Simulation summary

tetragonal ordered IrIn$_{0.5}$Al$_{0.5}$ (P4/mmm) was studied in r2SCAN, where its interband ε$_2$ at 0.5 eV equals 38, its interband ε$_2$ at 0.75 eV equals 22, its interband ε$_2$ at 1 eV equals 15, its interband ε$_2$ at 1.25 eV equals 12, its interband ε$_2$ at 1.5 eV equals 9.9 and its interband ε$_2$ at 2 eV equals 11.
Within r2SCAN+U, SrNpTiO₆ (P3̄1c, No. 163) is found to have a first-neighbor distance r(Ti–O) of 1.97 Å, a first-neighbor distance r(Np–O) of 2.06 Å and a first-neighbor distance r(Sr–O) of 2.55 Å.
Tb3In5S12 (P21/m) was studied in r2SCAN, where its volume equals 22.6 A^3/atom. In experiments on it, the volume is 22.64 Å³/atom (diffraction).
tetragonal MgPd$_2$In (P4/mmm) was studied in r2SCAN, where its L* equals 79, its CIE a* equals 12, its color parameter b* equals 19 and its CIE 1976 a,b chroma equals 23.
monoclinic Ti$_7$Cr$_6$ (C2/m) was studied in r2SCAN, where its volume equals 15.2 A^3/atom.
Within r2SCAN, monoclinic Pt$_6$B (C2/c) is found to have a real part of the relative permittivity at 633 nm of -15 and an imaginary dielectric function ε$_2$(633 nm) of 18.
Within r2SCAN+rVV10 shifted to the HSE06 gap, TlCu2SnBr8 (P-1) is found to have a n (λ = 589 nm, E ⊥ ac) of 1.82, a real part of the refractive index at 589 nm with the electric field 29° off the a axis of 2.18 and a n (λ = 589 nm, E at 36° to c) of 2.30.
Within r2SCAN+U, orthorhombic NiTe$_2$O$_5$ (Pnma) is found to have a volume of 14.4 A^3/atom. Experiment gives it a volume of 14.20 Å³/atom (diffraction).
Within r2SCAN, Gd3CCl3 (I4132) is found to have an occupation n_3p per Cl atom of 5.3 and a barycentre of the filled part of the Cl 3p band referenced to the Fermi energy of -6.59 eV.
hexagonal NiCu$_3$ (P$\bar{6}$m2) was studied in r2SCAN, where its hyperbolic spectral bandwidth Δ(ħω) equals 0.00 eV and its average interband dielectric loss factor ε″ over the 800–2500 nm band equals 31.
Within r2SCAN, SrLaAuO3 (Cmcm) is found to have a m$_e$* of 0.97 m_0.
Within r2SCAN, tetragonal Rh$_5$Ir$_4$Pt (P4/mmm) is found to have a mean Rh Bader volume of 13.1 Å³, a mean Ir Bader volume of 14.9 Å³ and a mean Pt Bader volume of 15.8 Å³.
monoclinic C$_{12}$H$_8$Cl$_2$MnN$_4$ (P2$_1$/c) was studied in r2SCAN+rVV10, where its mean Mn spin moment together with the spin it induces in its surroundings equals 5 μB.
Within r2SCAN+rVV10, Ca9Bi3N2 (P-3m1) is found to have a mean Ca Bader volume of 15.6 Å³, a mean Bi Bader volume of 55.3 Å³ and a mean N Bader volume of 19.7 Å³.
TiVS2 (Pmma) was studied in r2SCAN, where its resistivity–mean free path product along the worst axis equals 51.2 ×10⁻¹⁶ Ω m².
SrY3Pt8 (P3m1) was studied in r2SCAN, where its closest Pt–Pt contact distance equals 2.69 Å, its first-neighbor distance r(Y–Pt) equals 3.15 Å and its first-neighbor distance r(Sr–Pt) equals 3.20 Å.